crystal  space group  functional  remark  result  observed
Sc2Se3  C2/m  r2SCAN  without LO-TO splitting  highest-frequency Γ mode without LO–TO splitting 304 cm^-1  -
ScIrTe  F-43m  r2SCAN+rVV10  -  enthalpy of formation -1.01 eV per atom  -
ScCuBe4  P-6m2  phonons alone in r2SCAN, at 300 K  -  r2SCAN electron mean free path at 300 K 9.3 nm  -
Rb2AgNbSe4  Fddd  r2SCAN+rVV10  -  ρ_calc 4.52 g cm⁻³; formation energy with respect to competing phases -26 meV per atom; cohesive energy 3.88 eV per atom  -
Li3IrPd2  P-3m1  r2SCAN  -  total magnetic moment per atom 0.00 μB/atom  -
LiTaSiO5  Cc  r2SCAN  -  volume 11.9 A^3/atom  LiTaSiO5 (P21/c): volume 11.91 Å³/atom (diffraction)
Mg2AuGa3  R-3m  r2SCAN  -  enthalpy of formation -0.16 eV per atom  -
delafossite CuAlO2  R-3m  r2SCAN+rVV10  -  volume 9.8 A^3/atom  volume 10.04 Å³/atom (diffraction)
Ca3CrN4  P-421c  r2SCAN  -  enthalpy of formation -1.01 eV per atom  -
tetragonal KCuF3  I4/mcm  PBEsol+U  -  ε_inf 2.64; ω_max(Γ) with LO–TO splitting 543 cm^-1; summed width of the hyperbolic frequency windows 71 cm^-1; wavenumber of the lowest infrared-active vibration 112 cm^-1  -
AgAuCl4  C2/c  HSE06  -  computed minimum direct band gap 1.72 eV  -
CsNbN2  I-42d  r2SCAN  -  computed minimum direct band gap 2.13 eV  -
ordered Sr0.5Ca0.5AgI3  R-3  r2SCAN+rVV10  -  enthalpy of formation -1.19 eV per atom  -
1T-Nb2CS2  P-3m1  r2SCAN+D3  -  ρ_calc 5.46 g cm⁻³; N(EF) 0.29 per eV per atom  -
Tb5O4I3Cl4  R-3  r2SCAN+rVV10  4f moments left out  total magnetic moment per atom 0.00 μB/atom  -
GeClF  P21/c  r2SCAN+D4  -  total magnetic moment per atom 0.00 μB/atom  -